Computed values

ordered PbS$_{0.6}$Se$_{0.4}$ (C2/m) was studied in HSE06, where its volume equals 27.7 Å³/atom.
YMoN$_{3}$ (Ama2) was studied in PET-OMat-S (machine-learned potential), where its volume equals 14.8 Å³/atom.
Within r2SCAN, Nb$_{8}$Mn$_{5}$Fe$_{3}$ (Pm$\bar{3}$m) is found to have a volume of 14.3 Å³/atom.
Within r2SCAN, D1a WNi$_{4}$ is found to have a volume of 11.4 Å³/atom. Measurements on WNi4 (I4/m) find a volume of 11.67 Å³/atom (diffraction).
Within HSE06, Sr$_{2}$IrAuIn$_{4}$ (Pm) is found to have a volume of 25.1 Å³/atom.
Nb$_{3}$SBr$_{7}$ (P3m1) was studied in r²SCAN+D3(BJ), where its volume equals 25.2 Å³/atom.
Within PET-MAD-S 1.6+D3(BJ) (machine-learned potential), TiSnO$_{4}$ (I4$_{1}$md) is found to have a volume of 11.2 Å³/atom.
Within r2SCAN, ordered Ba$_{0.5}$Ca$_{1.5}$Ge (Pmc2$_{1}$) is found to have a volume of 30.8 Å³/atom.
SnTe$_{5}$ (P2/m) was studied in PBEsol, where its volume equals 31.2 Å³/atom.
Lu$_{2}$GeTe (I$\bar{4}$2d) was studied in OFR2, where its volume equals 34.5 Å³/atom.
Within MACE-MPA-0 (machine-learned potential), Mg$_{5}$Rh$_{6}$Sn (Cmmm) is found to have a volume of 15.5 Å³/atom.
Y$_{8}$C$_{3}$N (R$\bar{3}$m) was studied in HSE06, where its volume equals 22.4 Å³/atom.
Within PBEsol, BaBi$_{3}$ (Pm$\bar{3}$m) is found to have a volume of 32.5 Å³/atom.
Hf$_{2}$Nb$_{4}$C$_{3}$ (C2/m) was studied in mBEEF, where its volume equals 14.4 Å³/atom.
Within PET-OMat-S (machine-learned potential), V3Cu2 (I4/mmm) is found to have a volume of 12.9 Å³/atom.
Mn$_{4}$Ir$_{2}$Co$_{4}$NiPdGa$_{4}$ (I$\bar{4}$2m) was studied in PBEsol, where its volume equals 12.3 Å³/atom.
Ca$_{2}$CuAu (Cmmm) was studied in HSEsol, where its volume equals 22.8 Å³/atom.
MgCoGa$_{2}$ (P2$_{1}$/c) was studied in r2SCAN, where its volume equals 14.9 Å³/atom.
Within OFR2, Al$_{2}$In$_{2}$PAsSb$_{2}$ (Amm2) is found to have a volume of 27.6 Å³/atom.
GaAlS$_{3}$ (Pnma) was studied in PBEsol, where its volume equals 20.5 Å³/atom.
TiV$_{3}$O$_{8}$ (Immm) was studied in PET-OMat-S (machine-learned potential), where its volume equals 10.4 Å³/atom.
Within PBEsol, GeC$_{7}$ (Cm) is found to have a volume of 7.1 Å³/atom.
Within r2SCAN, BaAuO$_{2}$ (R$\bar{3}$m) is found to have a volume of 23.2 Å³/atom.
Within r2SCAN, CsIBrF (I4/mmm) is found to have a volume of 35.9 Å³/atom.